{"compound": "Ag6 Pt1", "space_group": "I4/mmm", "method": "PET-OMat-S (machine-learned potential)", "incompressibility [GPa]": 102}
{"compound": "Nb1 Se1", "space_group": "P6̄m2", "method": "OFR2", "average DOS within approximately ±0.2 eV of the Fermi level [states/eV per atom]": 0.676, "average Fermi velocity [10⁵ m/s]": 4.973}
{"compound": "Co1 Cu4 Ti3", "space_group": "P4mm", "method": "PBEsol+SOC", "average DOS within approximately ±0.2 eV of the Fermi level [states/eV per atom]": 1.058}
{"compound": "Li2HgSiS3Se", "space_group": "P1", "method": "HSE06 hybrid DFT", "average volume per atom [Å^3/atom]": 21.7}
{"compound": "zinc-blende GaN", "system": "-0.8% strain applied along the [110] axis", "method": "MACE-MPA-0 (machine-learned potential)", "average volume per atom [Å^3/atom]": 11.6, "observed": "unstrained GaN (P63mc): volume 11.52 Å³/atom (diffraction)"}
{"compound": "ordered Hf₀.₅Zr₀.₅Ga", "space_group": "I4₁md", "method": "r2SCAN meta-GGA", "density ρ [g/cc]": 9.052, "average distance from each atom to its closest neighbor [Å]": 2.658}
{"compound": "FeCo2Sn", "space_group": "P4/mmm", "method": "OFR2", "remark": "doubtful: it includes the strain energy of another functional's geometry", "formation energy [eV atom⁻¹]": 0.03}
{"compound": "K2FeSe2", "space_group": "Ibam", "method": "r2SCAN meta-GGA", "density ρ [g/cc]": 3.346, "average distance from each atom to its closest neighbor [Å]": 2.806, "lattice constant a [Å]": 7.066, "b [Å]": 13.23, "c [Å]": 6.199, "avg. NN distance at the Fe site (4 neighbors) [Å]": 2.475}
{"compound": "RbAuF4", "space_group": "P4/mmm", "system": "at 10 GPa", "method": "HSE06 hybrid DFT", "average DOS within approximately ±0.2 eV of the Fermi level [states/eV per atom]": 0.091}
{"compound": "stillwellite-type PbBPO₅", "system": "pressurized to 6 GPa", "method": "HSE06+BSE", "lowest direct exciton binding energy [eV]": 0.744, "energy of the first bright exciton [eV]": 5.641, "589 nm refractive index with excitonic contributions included": 1.985}
{"compound": "Pb2CaB6O12", "space_group": "R-3", "system": "-1.5% biaxial strain in the (0001) plane", "method": "MS-PBEl", "hole effective mass (harmonic mean over directions) [m_e]": 1.551}
{"compound": "Ag2 Ge1 S3", "space_group": "Cc", "method": "DFT-LDA", "computed band gap [eV]": 0.32, "observed": "Ag2 Ge1 S3 (Cmc21): band gap 1.98 eV (optical absorption edge)"}
{"compound": "Nb3 Ru1 Zr1", "space_group": "R3m", "method": "HSE06 hybrid DFT", "computed band gap [eV]": 0.00}
{"compound": "CoRhCl6", "space_group": "R-3", "system": "at 12 GPa", "method": "r2SCAN meta-GGA", "volume change [%]": -18.70}
{"compound": "Ag2 Cd1 Si1 Te4", "space_group": "Ama2", "method": "r2SCAN meta-GGA", "average volume per atom [Å^3/atom]": 31.8}
{"compound": "AlPS2Se2", "space_group": "P1", "method": "AFQMC", "cohesive energy per atom [eV atom⁻¹]": 3.641}